Simulation summary

Lu2Si2O7 (C2/m) by DFT-HSE06 => theoretical VBM–CBM gap 6.49 eV [experimental value: optical gap 7.15 eV (10 K, exciton peak in synchrotron VUV luminescence excitation)]
C2H6Zn (P21/c, #14), 6 GPa by HSE12s => theoretical VBM–CBM gap 5.10 eV
C7H5NO5 (P-1, #2), +1.5% (001) biaxial strain by rVV10 => theoretical VBM–CBM gap 2.37 eV
In4Al3P4As3 (R3m) by DFT-PBEsol => theoretical VBM–CBM gap 0.72 eV
C9H9ClO3 (P21, #4) by MS0 => theoretical VBM–CBM gap 3.48 eV
ordered PbS0.2Se0.8 (C2/m, #12), +2% biaxial strain in (001), no Poisson relaxation by DFT-PBEsol => theoretical VBM–CBM gap 0.21 eV
Au2HgSiS3Te (Cm, #8) by DFT-HSE06 => theoretical VBM–CBM gap 0.63 eV
ordered Na0.75Li0.25BC (P-6m2, #187) by DFT-HSE06 => theoretical VBM–CBM gap 0.55 eV
Sr2AlBiO6 (I4/m, #87) by DFT-PBEsol => theoretical VBM–CBM gap 0.93 eV
Sr2CaIn2As4 (C2/m, #12) by DFT-HSE06 => theoretical VBM–CBM gap 0.77 eV
Cs2Rb2HgSb2 (R-3m, #166), +2% (0001) biaxial strain by DFT-HSE06 => theoretical VBM–CBM gap 1.22 eV
RuIrNi3Al5 (P4mm, #99) by DFT-PBEsol => theoretical VBM–CBM gap 0.00 eV
TaS2 (P21/c, #14) by DFT-HSE06 (remark: doubtful) => theoretical VBM–CBM gap 0.51 eV
MnI2 (C2/m, #12) by PBEsol+DMFT => theoretical VBM–CBM gap 4.30 eV [experimental value: MnI2 (P-3m1): band gap 4.4 eV (film, 1 layer, scanning tunnelling microscopy and spectroscopy)]
In3Ga3PSb5 (Pmm2, #25), -1.2% (001) biaxial strain by DFT-PBEsol => theoretical VBM–CBM gap 0.00 eV
CsCl-type RuGa, +1.5% (001) biaxial strain by DFT-HSE06 => theoretical VBM–CBM gap 0.00 eV